Calculated properties

δ′-NbN [P6<sub>3</sub>/mmc, no. 194]
functional: PBEsol
volume per atom: 11 Å³/atom
measured: volume 10.55 Å³/atom (diffraction)

Cs<sub>2</sub>O [P6<sub>3</sub>/mmc, no. 194]
functional: MACE-MPA-0 (machine-learned potential)
volume per atom: 32 Å³/atom
measured: Cs2O (R-3m): volume 33.10 Å³/atom (diffraction)

SnGeSi<sub>4</sub>N<sub>8</sub> [Pm, no. 6]
functional: GFN1-xTB (tight binding)
volume per atom: 12 Å³/atom

cubic SnO<sub>2</sub> [Pa-3, no. 205], external pressure of 2 GPa
functional: rigid-ion Morse (force field)
volume per atom: 11 Å³/atom
measured: SnO2 (P42/mnm) at ambient pressure: volume 11.92 Å³/atom (diffraction)

SnGeO<sub>4</sub> [P2<sub>1</sub>/c, no. 14]
functional: PBEsol
volume per atom: 11 Å³/atom

Gd3CuGeS7 [P63]
functional: PBE+U
volume per atom: 21 Å³/atom

ScAlN<sub>2</sub> [R-3m, no. 166]
functional: PET-OMAD-S+D3(BJ) (machine-learned potential)
volume per atom: 10 Å³/atom

BiVC<sub>2</sub> [P6<sub>3</sub>mc, no. 186]
functional: SevenNet-0+D3(BJ) (machine-learned potential)
remark: doubtful: it relaxed to a cell whose proportions differ from the given one's by over 8%
volume per atom: 15 Å³/atom

Mn<sub>3</sub>AlC [Pm-3m, no. 221]
functional: PET-OMat-S (machine-learned potential)
volume per atom: 11 Å³/atom

PbSi7C8 [P3m1], at 4 GPa
functional: LDA
volume per atom: 11 Å³/atom

Li<sub>2</sub>Mn<sub>3</sub>VO<sub>8</sub> [R-3m, no. 166]
functional: PBEsol
volume per atom: 10 Å³/atom

Pb<sub>3</sub>SeTe<sub>2</sub> [C2/m, no. 12], C2/m ordered phase
functional: GFN1-xTB (tight binding)
volume per atom: 29 Å³/atom